Cu$_8$Pt (301) (space group I4/mmm); DFT-r2SCAN (remark: on (301), next to Cu and Pt); energy of H2's fragments side by side in r2SCAN: -0.89 eV
LiLaO2 (space group P21/c); DFT-PBEsol; energy of formation: -2.9 eV/atom
La3GaC (space group Pnma); DFT-r2SCAN; bulk modulus: 59 GPa
YSi (space group Cmcm); r²SCAN+rVV10; shear modulus: 58 GPa; Young's modulus: 142 GPa
AlPt$_5$Zr (space group P4/mmm); DFT-r2SCAN; shear modulus: 93 GPa; Young's modulus: 243 GPa
Ti$_9$SbS$_{16}$ (space group P$\bar{3}$m1); DFT-r2SCAN; energy of formation: -1.5 eV/atom
Nb$_2$IrLi$_{15}$O$_{15}$ (space group C2/m); DFT-r2SCAN; volume: 10 Å³/atom
Pt$_4$As$_8$H (space group P1), spin polarization neglected; DFT-r2SCAN; volume: 17 Å³/atom
Ag$_2$Cs$_3$H$_4$Br$_4$F$_5$ (space group P$\bar{4}$2m); r²SCAN+rVV10; energy of formation: -1.7 eV/atom
Ta2Te3 (space group C2/m); rev-vdW-DF2; volume: 26 Å³/atom; vs measured: volume = 25.83 Å³/atom (diffraction)
MgZn2WO6 (space group R3); DFT-r2SCAN; density: 6.79 g/cm³; energy above competing phases: 64 meV/atom; cohesive energy: 5.13 eV/atom
CuY$_2$LiSe$_4$ (space group R3m); DFT-r2SCAN; bulk modulus: 51 GPa
ScCuSrS$_3$ (011) (space group Cmcm); DFT-r2SCAN; surface energy: 0.6 J/m2
RbGaPo2 (space group C2/c); DFT-r2SCAN; energy of formation: -0.6 eV/atom
Gd3Al5O12 (space group Ia-3d); DFT-r2SCAN; shear modulus: 109 GPa; Young's modulus: 273 GPa
BiPt$_2$Nd$_2$Pr$_3$ (space group Pna2$_1$); DFT-r2SCAN; density: 9.19 g/cm³; energy above competing phases: 68 meV/atom; states at Fermi level: 0.80 per eV per atom
Al$_4$Lu$_2$Ba$_6$O$_{15}$ (001) (space group P2/c); DFT-r2SCAN; surface energy: 1.2 J/m2
AlGd$_3$O$_6$ (space group Cmc2$_1$); DFT-HSE06; computed least direct gap: 5.93 eV
Nb(S2)(P2S6) (space group Cmce); r²SCAN+rVV10; energy of formation: -0.5 eV/atom
VLi$_2$S$_2$ (space group P$\bar{3}$m1); DFT-HSE06; computed band gap: 3.6 eV
TiCu$_2$O$_3$ (space group P4/mmm); DFT-HSE06; energy of formation: -1.8 eV/atom
Au$_3$CaK$_2$As$_3$ (space group P6$_3$/mmc); DFT-r2SCAN; bulk modulus: 46 GPa
Si$_3$C$_3$H$_4$ (space group C222$_1$); DFT-HSE06; computed least direct gap: 3.92 eV
Si2Se3S (space group I212121), (101) surface; band alignment in G0W0 (on r²SCAN's bands) (remark: about 0.4 eV less on a face of like energy); ionisation energy by G0W0 at the most stable face: 7.43 eV; electron affinity by G0W0: 4.56 eV